Computed values

Task: estimate the DFT (r2SCAN) result for FeB2O4 (space group C2/c) (remark: not the ground state; without LO-TO splitting).
Answer: highest-frequency Γ mode without LO–TO splitting 1123 cm⁻¹

Task: estimate the DFT (PBEsol) result for GdCuO2 (space group P63/mmc) (at 4.5 GPa).
Answer: relative change in volume ΔV/V0 -3.435 %

Task: estimate the HSE12s result for Co2CuAl3 (space group Cmmm).
Answer: atomic volume 12 A^3/atom

Task: estimate the DFT (PBEsol) result for wolframite-type ScTaO4 (space group P2/c) (-0.75% biaxial strain in the (010) plane) (remark: without LO-TO splitting).
Answer: highest-frequency Γ mode without LO–TO splitting 823 cm⁻¹

Task: estimate the DFT (PBEsol) result for RhCu2Al4 (space group Cmmm).
Answer: θD from elastic constants 529.3 K

Q: What does hybrid DFT (HSE06) give for LiKMoO4 (space group I-4)?
A: The theoretical minimum direct band gap is 6.215 eV.

Q: What does hybrid DFT (HSE06) give for MgGe2S2Se (space group I4/mmm)?
A: The atomic volume is 20 A^3/atom.

Q: What does EAM (force field) give for TaAuAg (space group P4/nmm)?
A: The elastic tensor component C11 is 188.3 GPa, the elastic tensor component C12 is 34.40 GPa, the elastic tensor component C13 is 100.9 GPa, the elastic tensor component C33 is 134.0 GPa and the elastic tensor component C44 is 38.67 GPa.

Q: What does PET-OMat-S (machine-learned potential) give for PdTe2 (space group P-3m1) (-2.25% uniaxial strain along [0001])?
A: The lowest Γ-point phonon frequency excluding acoustic modes (imaginary reported as negative) is 69.90 cm⁻¹.

Task: estimate the hybrid DFT (HSE06) result for TiRh3 (space group Pm-3m) (+1.5% uniaxial strain along [001]).
Answer: DOS within ~0.2 eV of EF 0.600 states/eV per atom, mean carrier speed at the Fermi energy 5.568 10⁵ m/s, E_strain 2.783 meV/atom and uniaxial stress (tension positive) 4.436 GPa

Q: What does HSE06+BSE give for Cs2GeF2Cl4 (space group I4/mmm) (at 3 GPa)?
A: The exciton binding energy (lowest direct state) is 1.357 eV and the refractive index at λ = 589 nm from the Bethe–Salpeter equation is 1.792.

Q: What does DFT (PBEsol) give for CdInAlO4 (space group Imma) (on the lattice of MgInAlO4)?
A: The theoretical bandgap is 1.8 eV.

Q: What does DFT (r2SCAN) give for Cs3RbCu2As2 (space group Pm)?
A: The a is 6.405 Å, the unit cell dimension b is 6.392 Å, the unit-cell edge length c is 7.141 Å, the crystallographic density Dx is 4.630 g/cm3, the average nearest-neighbor distance is 2.966 Å and the lattice angle β of the conventional cell is 111.0 deg.

Q: What does TASK give for InBiS3 (space group Cmc21)?
A: The electron effective mass m* is 0.49 m_e.

Q: What does DFT (r2SCAN) give for Ba2SiS4 (space group P21/m)?
A: The static k value is 12.

Q: What does DFT (r2SCAN) give for Mg2AgGaTe4 (space group I-42m) (+3% uniaxial strain along [001])?
A: The E_strain is 2.382 meV/atom and the uniaxial stress (tension positive) is 0.826 GPa.

Task: estimate the hybrid DFT (HSE06) result for Mg4ClF7 (space group Pm).
Answer: ΔHf -3.4 eV per atom

Task: estimate the vdW-DF3-opt1 result for Kr (space group P63/mmc) (at 2 GPa).
Answer: lowest Γ-point phonon frequency excluding acoustic modes (imaginary reported as negative) 43.57 cm⁻¹

Q: What does DFT (PBEsol) give for GaAl2BP4 (space group R3m) (+2.4% biaxial strain in the (0001) plane, other dimensions held) (remark: doubtful)?
A: The mean electronic dielectric constant ε∞ is 9.940 and the direction-averaged n(0) is 3.153.

Q: What does vdW-DF-C09 give for Mg2CdZnSeS3 (space group Cm)?
A: The atomic volume is 24 A^3/atom.

Q: What does PBEsol+D3 give for BaSnF6 (space group Fm-3m) (-1.6% biaxial strain in the (001) plane)?
A: The lowest Γ-point phonon frequency excluding acoustic modes (imaginary reported as negative) is -59.90 cm⁻¹.

Task: estimate the r²SCAN+rVV10 result for Fe7Al2 (space group P-3m1) (at 6 GPa).
Answer: DOS within ~0.2 eV of EF 0.488 states/eV per atom, spin polarization P close to the Fermi level -35.00 % and maximum local spin moment 2.585 Bohr magnetons

Task: estimate the HSEsol result for ordered Cd0.5Hg0.5Te (space group I-42d).
Answer: theoretical bandgap 0.6 eV

Task: estimate the DFT (PBEsol) result for CeAu2Cd (space group Fm-3m).
Answer: ΔHf -0.5 eV per atom

Task: estimate the DFT (r2SCAN) result for YNaSTe (space group Cmmm).
Answer: crystallographic density Dx 4.258 g/cm3, average nearest-neighbor distance 2.856 Å, a 9.173 Å, unit cell dimension b 10.99 Å, unit-cell edge length c 4.203 Å and average distance between Te and its 7 nearest neighbours 3.143 Å

Task: estimate the DFT (PBEsol) result for CaLaIn4 (space group Imm2).
Answer: theoretical bandgap 0.0 eV

Q: What does hybrid DFT (HSE06) give for Cr3Ge (space group Pm-3n) (-1% biaxial strain in the (001) plane)?
A: The DOS within ~0.2 eV of EF is 0.531 states/eV per atom, the E_strain is 4.395 meV/atom and the average in-plane stress (tensile positive) is -6.149 GPa.

Task: estimate the DFT (PBEsol) result for Fe7Ga (space group I4/mmm).
Answer: elastic tensor component C33 221.0 GPa, elastic tensor component C44 137.8 GPa, maximum local spin moment 2.336 Bohr magnetons, Hill-averaged Poisson ratio 0.268, polycrystalline longitudinal elastic wave velocity vl 5.563 km/s and vt (polycrystal) 3.134 km/s

Task: estimate the DFT (PBEsol) result for tetragonal zircon BiVO4 (space group I41/amd).
Answer: atomic volume 14 A^3/atom
Measurements on BiVO4 (I41/amd) find a volume of 14.63 Å³/atom (diffraction).

Q: What does PET-OMAD-S (machine-learned potential) give for BaSe3 (space group Pc) (remark: doubtful)?
A: The ΔHf is -1.0 eV per atom.

Task: estimate the OFR2 result for Cs2KAuF6 (space group Fm-3m) (remark: doubtful: a missing or small moment may come from starting with too little spin, or none).
Answer: DOS within ~0.2 eV of EF 1.034 states/eV per atom

Q: What does DFT-LDA give for SrNiSi3 (space group Fmm2)?
A: The DOS within ~0.4 eV of EF is 0.313 states/eV per atom.